At the DFT (PBEsol) level, TlSe (space group Fm-3m) shows an ω_log of 6.9 meV, a λL (clean limit) of 44 nm, a superconducting coherence length in the clean limit of 90 nm, a relative spread of the superconducting gap Δk across the Fermi surface of 44 % and a twice the first moment of the Eliashberg function α²F(ω) of 94 meV².
At the r2SCAN+rVV10 level, CuZnSn3P5 (space group P1) shows a CBM effective mass of 0.07 m₀.
At the HSE06 hybrid DFT level, elpasolite Rb2NaYF6 shows a high-frequency dielectric constant of 1.98, a lowest optical phonon frequency at Γ of -49 cm^-1 and a highest zone-centre phonon wavenumber with the longitudinal-optical (LO) correction of 492 cm^-1.
According to Boltzmann transport with scattering in proportion to the density of states (r2SCAN's bands fitted to HSE06's, with spin-orbit coupling), SrCuSb (space group P6_3/mmc, #194) (temperature: 600, bands: hse06) has an undoped Seebeck coefficient at 600 K (scattering rate proportional to the DOS) of 174 uV/K.
At the r2SCAN meta-GGA level, Sr2TlN (space group Cmcm) shows a solar absorption efficiency of a flat surface of 53 %, a plasmonic quality factor −ε1/ε2 at 633 nm of 0.00, a reflectance at 633 nm of 43 % and a visible light transmittance of a film 10 nm thick of 48 %.
At the r2SCAN meta-GGA level, SrTl3 (space group Pm-3m, #221) shows a volume of 30.2 Å3/atom.
According to HSE06 hybrid DFT, BaPbAlNbO6 (space group F-43m, #216) has a calculated band gap of 4.19 eV.
At the r2SCAN+rVV10 level, NaSnI3 (space group R3c, #161) shows a formation energy per atom of -0.87 eV atom⁻¹.
According to GW (G₀W₀@r2SCAN), Ge4Si (space group I41/a) (start: r²SCAN) has a calculated band gap of 1.13 eV. In the lab, Ge0.8Si0.2 (diamond, random alloy, Fd-3m) shows a band gap of 0.85 eV (300 K).
According to HSE06 hybrid DFT, Cs2PdTeSe (space group Imm2) has a calculated band gap of 1.63 eV.
According to r2SCAN+rVV10, Nb2B2C (space group P6_3/mmc, #194) has a volume of 10.1 Å3/atom.
At the r2SCAN+D4 level, Li3Ge4Cl11 (space group P-1, #2) shows a volume of 24.2 Å3/atom.
According to r2SCAN+rVV10 with independent particles and HSE06's gap, where absorption reaches 1 per μm, K2MgH4 (space group I4/mmm) (gap: HSE06, wavelength: 589, thickness: 500) (remark: by direct transitions alone, 0.41 eV above the indirect gap) has a photon energy at α = 1 × 10⁴ cm⁻¹ of 4.96 eV.
According to HSE06, of the electrons alone, at long wavelengths, Hf2Au2GaAl (space group P-4m2, #115) has a linear birefringence of 0.009 and a n of 4.150.
At the r2SCAN meta-GGA level, SrSnP2Se6 (space group P2_1, #4) shows a high-frequency dielectric constant of 7.49.
At the HSE06 hybrid DFT level, LiCa2IO6 (space group R-3, #148) shows a calculated band gap of 5.03 eV.
At the DFT (PBEsol) level, KAsH2 (space group C2, #5) shows a magnetization M of 0.00 μB/atom.
At the r2SCAN meta-GGA level, Sr3NbSb3O (space group Pnma, #62) shows a formation energy per atom of -1.43 eV atom⁻¹.
According to r2SCAN+rVV10, CaBeC (space group P4_2/mmc, #131) has a calculated band gap of 0.00 eV.
At the r2SCAN meta-GGA level, Ti3CAs (space group Cmcm, #63) shows a magnetization M of 0.00 μB/atom.
At the the Bethe-Salpeter equation (on r2SCAN's bands) level, SbOBr (space group C2/m, #12) shows a Bethe-Salpeter binding energy Eb of the first singlet exciton of 0.292 eV and a splitting between the lowest singlet and the lowest bright exciton of 0.000 meV.
According to r2SCAN+rVV10, CsTlBi2S4 (space group R-3m, #166) has a lowest optical phonon frequency at Γ of 28 cm^-1, a highest zone-centre phonon wavenumber with the longitudinal-optical (LO) correction of 264 cm^-1 and an average frequency of the IR-active modes of 65 cm^-1.
According to r2SCAN meta-GGA, Ba6InN2 (space group P-6m2, #187) has a magnetization M of 0.00 μB/atom.
According to r2SCAN meta-GGA, Ba2ThTiO6 (space group R-3, #148) has a static dielectric constant of 48.2.